Simulation summary

Q: What does WC give for rhombohedral cesium chromium telluride CsCrTe<sub>2</sub> in R3m, no. 160 (+1% biaxial strain in the (0001) plane)?
A: The largest local magnetic moment (spin contribution) is 2.895 μB, the MCA energy (positive for easy-axis anisotropy) is 0.038 meV/atom, the MCA energy density (+ easy axis, − easy plane) is 0.194 MJ/m³, the m<sub>L</sub> (most magnetic element) is 0.034 μB, the E<sub>strained</sub> − E<sub>unstrained</sub> is 1.144 meV/atom and the avg. in-plane stress (+ = tension) is 0.693 GPa.

Task: estimate the LAK result for orthorhombic Ru<sub>3</sub>Co intermetallic in Pmm2, no. 25.
Answer: net magnetization 0.4 Bohr magnetons per atom

Q: What does r2SCAN meta-GGA give for B2 RuV (at 12 GPa)?
A: The DOS near E<sub>F</sub> (about ±0.2 eV) is 1.449 states/eV per atom and the average band velocity magnitude at E<sub>F</sub> is 3.407 10⁵ m/s.

Experiment gives C4H10Cl2N6O4Zn (P21/c) a = 8.02, b = 7.26, c = 11.54 Å (X-ray diffraction, on the paper's own axes).
Task: estimate the r2SCAN meta-GGA result for C4H10Cl2N6O4Zn in P21/c (at 4 GPa).
Answer: length of lattice vector a 7.906 Å, unit cell dimension b 7.109 Å, c-axis length 11.11 Å, mass per unit volume 2.329 g/cm³, mean NN distance 1.205 Å and minimum first-shell distance around H 1.011 Å